Compound; Symmetry; System; Functional; Remark; Resistivity from phonons at 300 K (in the basal plane) [μΩ cm]; Resistivity from phonons at 300 K (along c) [μΩ cm]; Electron-phonon coupling constant λ; Electrons' mean free path at 300 K [nm]; observed
Zr4NiSn; I422; in the unit cell of Zr4NiGe; PBEsol; -; 120.4; 70.90; 0.577; 2.044; -
TiMoAlN; P-6m2; -; r²SCAN; -; 46.01; 168.9; 0.794; 2.870; -
Ba2Sr2Pd; P4/mmm; -; r²SCAN; -; 30.91; 49.73; 0.188; 10.63; -
ScRuPtSn; I-4m2; -; r²SCAN; -; 38.13; 4.998; 0.230; 18.09; -
Hf2InC MAX phase; P63/mmc; at 12 GPa; r²SCAN; -; 8.085; 39.00; 0.165; 17.12; "Hf2InC (211 MAX phase, P63/mmc) at ambient pressure: resistivity = 55 μΩ cm (300 K); Hf2InC (P63/mmc) at ambient pressure: resistivity = 20 μΩ cm (polycrystal, 295 K)"
HfSi2; P6422; -; r²SCAN; -; 15.25; 20.64; 0.437; 8.328; "HfSi2 (Cmcm): resistivity = 45 μΩ cm; HfSi2 (orthorhombic, Cmcm): resistivity = 60 μΩ cm (298 K)"
W4TaN5; P-6m2; -; r²SCAN; doubtful; 75.25; 94.05; 2.665; 1.269; -
AgCu5; R32; in the unit cell of RhCu5; PBEsol; -; 2.380; 2.643; 0.155; 33.05; -
In2Pd3Zn; P4/mmm; on the lattice of Mg2Pd3Zn; PBEsol; -; 8.898; 7.973; 0.383; 14.29; -
HfZrSiP; R3m; -; r²SCAN; -; 105.0; 158.3; 1.085; 1.688; -
SrMgCuSi2; I-4m2; in the unit cell of SrMgAuSi2; PBEsol; -; 12.81; 16.40; 0.219; 15.73; -
Zr2AlSb3; P-4m2; -; r²SCAN; -; 21.99; 164.0; 0.369; 8.310; -